Experimentally, Nb (Im-3m) has a plasma energy of 7.21 eV (from infrared Drude fit, optical) and a product of resistivity and mean free path of 3.72 10⁻¹⁶ Ω m² (the material constant of Mayadas et al.). Within PBE, Nb (niobium) (#229) is found to have a density of states within about 0.4 eV of the Fermi level of 1.350 states/eV per atom, a Drude plasma energy (mean over directions) of 9.431 eV and a resistivity times mean free path, ρλ (mean over directions) of 3.833 10⁻¹⁶ Ω m².

Within PBE, Al8Ni3Co (#12) is found to have a density of states within about 0.4 eV of the Fermi level of 0.483 states/eV per atom.

Within PBEsol, NiFeB2 (#26) is found to have a density of states within about 0.4 eV of the Fermi level of 0.404 states/eV per atom.

InZr (#62) was studied in PBE, where its density of states within about 0.4 eV of the Fermi level equals 0.732 states/eV per atom.

BiMg2Li2As (#25) (superlattice with 3/3 periodicity) was studied in r2SCAN+rVV10, where its density of states within about 0.4 eV of the Fermi level equals 0.107 states/eV per atom.

Within PBEsol, WMoGe2Si2 (#65) (superlattice with 1/1 periodicity) is found to have a density of states within about 0.4 eV of the Fermi level of 0.207 states/eV per atom.

Within r²SCAN, NiCoSi2 (#25) is found to have a density of states within about 0.4 eV of the Fermi level of 0.275 states/eV per atom, a spin polarisation near the Fermi level of -31.10 % and a largest spin moment on one atom of 0.570 μB.

Within PBE, Al3Au (I4/mmm) is found to have a density of states within about 0.4 eV of the Fermi level of 0.347 states/eV per atom.

Hf2CN (#123) (superlattice with 1/1 periodicity) was studied in PBE, where its density of states within about 0.4 eV of the Fermi level equals 0.224 states/eV per atom.

Within r²SCAN, Sn2SSeTe2 (P3m1) is found to have a density of states within about 0.4 eV of the Fermi level of 0.340 states/eV per atom.

Within WC, rock-salt zirconium nitride (#225) is found to have a density of states within about 0.4 eV of the Fermi level of 0.314 states/eV per atom.

NiPdSiGe (#4) (superlattice with 2/2 periodicity) was studied in LDA, where its density of states within about 0.4 eV of the Fermi level equals 0.308 states/eV per atom.

Within PW91, TiMoN2 (P-6m2) is found to have a density of states within about 0.4 eV of the Fermi level of 0.341 states/eV per atom.

TiVC2 (#166) was studied in AM05, where its density of states within about 0.4 eV of the Fermi level equals 0.404 states/eV per atom.

Zr2MoWN4 (P-6m2) (1 + 1 superlattice) was studied in PBEsol, where its density of states within about 0.4 eV of the Fermi level equals 0.421 states/eV per atom.

Within LDA, VMoS2TeSe (#156) (superlattice with 1/1 periodicity) is found to have a density of states within about 0.4 eV of the Fermi level of 0.440 states/eV per atom, a largest spin moment on one atom of 0.006 μB and a spin polarisation near the Fermi level of -17.85 %.

Within PBEsol, Fe2Pt4CuNi (P4/mmm) (1 + 1 superlattice) (remark: not the ground state) is found to have a density of states within about 0.4 eV of the Fermi level of 0.887 states/eV per atom, a spin polarisation near the Fermi level of -50.89 % and a largest spin moment on one atom of 3.242 μB.

AuPt (#187) was studied in r²SCAN, where its density of states within about 0.4 eV of the Fermi level equals 0.554 states/eV per atom.

Within PBE, Cd2TeSe (#12) (remark: doubtful) is found to have a density of states within about 0.4 eV of the Fermi level of 0.205 states/eV per atom.

TiTaV2C4 (#13) (superlattice with 2/2 periodicity) was studied in PBE (remark: doubtful: the average over energy may be far from the value at the Fermi level itself, and can even change the other way), where its density of states within about 0.4 eV of the Fermi level equals 0.427 states/eV per atom.

Within MS2, Ti2CoRuPt2Cu2 (Pmmm) (1 + 1 superlattice) (remark: doubtful) is found to have a density of states within about 0.4 eV of the Fermi level of 0.387 states/eV per atom and a spin polarisation near the Fermi level of -31.64 %.

BaAsP (#191) (superlattice with 1/1 periodicity) was studied in PBE, where its density of states within about 0.4 eV of the Fermi level equals 0.454 states/eV per atom.

PrSbTe (#129) was studied in r²SCAN (remark: doubtful: the cell isn't fully relaxed), where its density of states within about 0.4 eV of the Fermi level equals 0.561 states/eV per atom, its spin polarisation near the Fermi level equals 47.21 % and its largest spin moment on one atom equals 1.900 μB.

Re3Mo (#187) was studied in MS2, where its density of states within about 0.4 eV of the Fermi level equals 0.987 states/eV per atom.

Within PBEsol, RhYAs (#109) is found to have a density of states within about 0.4 eV of the Fermi level of 0.507 states/eV per atom.

Within PBE, NbWMo6 (Pmmm) (2 + 2 superlattice) is found to have a density of states within about 0.4 eV of the Fermi level of 0.551 states/eV per atom.

Within r²SCAN, MoCrW2N4 (#164) (superlattice with 1/1 periodicity) (remark: doubtful) is found to have a density of states within about 0.4 eV of the Fermi level of 0.452 states/eV per atom.

Within BLYP, TlYAuAgO4 (#187) (superlattice with 2/2 periodicity) (remark: doubtful) is found to have a density of states within about 0.4 eV of the Fermi level of 0.097 states/eV per atom.

Within WC, AlAg (Pmma) (1 + 1 superlattice) is found to have a density of states within about 0.4 eV of the Fermi level of 0.267 states/eV per atom.

Zr2CN (P-6m2) was studied in PBEsol, where its density of states within about 0.4 eV of the Fermi level equals 0.265 states/eV per atom.

Within PBE, TaZrSi2 (#31) is found to have a density of states within about 0.4 eV of the Fermi level of 0.442 states/eV per atom.

WMoTa2CN (#6) (superlattice with 1/1 periodicity) was studied in revPBE, where its density of states within about 0.4 eV of the Fermi level equals 0.476 states/eV per atom.